First-principles data

Task: estimate the OFR2 result for tetragonal AgIr7 (space group P4/mmm).
Answer: volume 14.5 Å³ per atom

Q: What does PET-OMat-S+D3(BJ) (machine-learned potential) give for SnBiSe3 (space group R-3)?
A: The compression modulus is 30 GPa.

Q: What does r²SCAN give for rhombohedral Al4AsBi3 (space group R3m)?
A: The formation energy per atom is -0.11 eV atom⁻¹.

Task: estimate the GGA-PBEsol result for Ta2CoIr3 (space group R-3m) (remark: without LO-TO splitting).
Answer: highest optical phonon frequency at Γ 342 cm^-1

Task: estimate the GGA-PBEsol result for tetragonal LuScAs2O8 (space group I-4m2) (+3% [001]/[100] shear strain).
Answer: min. optical phonon freq. at Γ (imag. as negative) 83.12 cm^-1, average high-frequency dielectric constant 3.975 and isotropically averaged refractive index n(λ → ∞) 1.994

Task: estimate the r²SCAN result for rhombohedral Nb2AuC (space group R-3m) (+0.5% (10-10) biaxial strain).
Answer: min. optical phonon freq. at Γ (imag. as negative) 73.05 cm^-1

Q: What does WC give for rhombohedral CaCuF6 (space group R-3) ((0001) biaxial strain, ε∥ = +1.6%, ε⊥ = 0)?
A: The calculated energy gap is 0.00 eV.

Task: estimate the WC result for orthorhombic ordered Ba0.25Sr0.75S0.25Se0.75 (space group Pmmm) (remark: doubtful: it includes the strain energy of another functional's geometry).
Answer: ΔE_mix vs. Pmmm Ba4SSe3 and Pmmm Sr4SSe3 14.70 meV/atom

Task: estimate the r²SCAN result for tetragonal B2AsSb (space group P-4m2) (uniaxial strain ε = -1.5% along [001]).
Answer: strain energy per atom 2.407 meV/atom and uniaxial stress σ (positive in tension) -3.173 GPa

Task: estimate the GGA-PBEsol result for tetragonal Mg2La2Pd (space group I4/mmm) (with the lattice vectors of Mg2Sc2Pd) (remark: doubtful).
Answer: D(E) averaged from about 0.2 eV below to about 0.2 eV above EF 0.865 states/eV per atom

Task: estimate the GGA-PBEsol result for trigonal Mg2SiO4 (space group P-3m1) (uniaxial strain ε = -1.2% along [1-100]).
Answer: volume 10.4 Å³ per atom
Experiment gives unstrained Mg2SiO4 (Pnma) a volume of 10.37 Å³/atom (diffraction).

Task: estimate the GGA-PBEsol result for tetragonal PbNb2GaSb2 (space group P-4m2).
Answer: elastic modulus C33 258.6 GPa, elastic modulus C44 75.69 GPa, ν (Hill average) 0.233, polycrystalline longitudinal elastic wave velocity vl 4.870 km s⁻¹, transverse acoustic velocity vT in polycrystalline form 2.875 km s⁻¹ and elastic Debye temperature θD 346.8 K

Q: What does r²SCAN give for tetragonal BaNi2Ga2 (space group I4/mmm)?
A: The D(E) averaged from about 0.2 eV below to about 0.2 eV above EF is 0.633 states/eV per atom, the direction-averaged ωp is 4.957 eV, the unscreened plasma energy in the basal plane is 5.671 eV, the Drude plasma energy ħω_p along the c axis is 3.065 eV, the directionally averaged resistivity–mean free path product is 11.57 10⁻¹⁶ Ω m² and the (ρλ)_ab is 8.903 10⁻¹⁶ Ω m².

Q: What does LDA give for cubic CrCu4In (space group F-43m)?
A: The volume is 12.8 Å³ per atom.

Q: What does PET-OMAD-S (machine-learned potential) give for L21 TiNi2Ga (remark: without LO-TO splitting)?
A: The highest optical phonon frequency at Γ is 250 cm^-1.

Q: What does BEEF-vdW give for monoclinic TiAsSe (space group C2/m)?
A: The D(E) averaged from about 0.4 eV below to about 0.4 eV above EF is 0.245 states/eV per atom.

Task: estimate the GGA-PBEsol result for hexagonal Zr3Ti3Al2Si (space group P-62m).
Answer: min. optical phonon freq. at Γ (imag. as negative) 137.8 cm^-1

Q: What does GGA-PBEsol give for Ge2Si (space group I-4m2)?
A: The volume is 21.7 Å³ per atom.

Q: What does LDA+SOC give for cubic SrCl2 (+1.2% (111) biaxial strain)?
A: The calculated energy gap is 4.82 eV.
Measurements on unstrained SrCl2 (Fm-3m) find a band gap of 7.5 eV (Cl K and L2).

Task: estimate the HSE result for tetragonal YSc5Al4 (space group P4/mmm).
Answer: calculated energy gap 0.00 eV

Q: What does AM05 give for Al3GaC2O2 (space group Fmm2) (+0.8% uniaxial strain along [010]) (remark: doubtful)?
A: The average high-frequency dielectric constant is 5.784 and the isotropically averaged refractive index n(λ → ∞) is 2.405.

Task: estimate the HSE result for orthorhombic SrNiGe3 (space group Fmm2).
Answer: calculated energy gap 0.00 eV

Q: What does BEEF-vdW give for tetragonal Hf2Nb2In (space group I4/mmm)?
A: The D(E) averaged from about 0.4 eV below to about 0.4 eV above EF is 0.897 states/eV per atom.

Q: What does optB86b-vdW+U give for cubic DyPtBi (space group F-43m)?
A: The D(E) averaged from about 0.4 eV below to about 0.4 eV above EF is 1.490 states/eV per atom, the spin polarization near the Fermi level is -89.91 % and the largest on-site spin moment is 4.826 μ_B.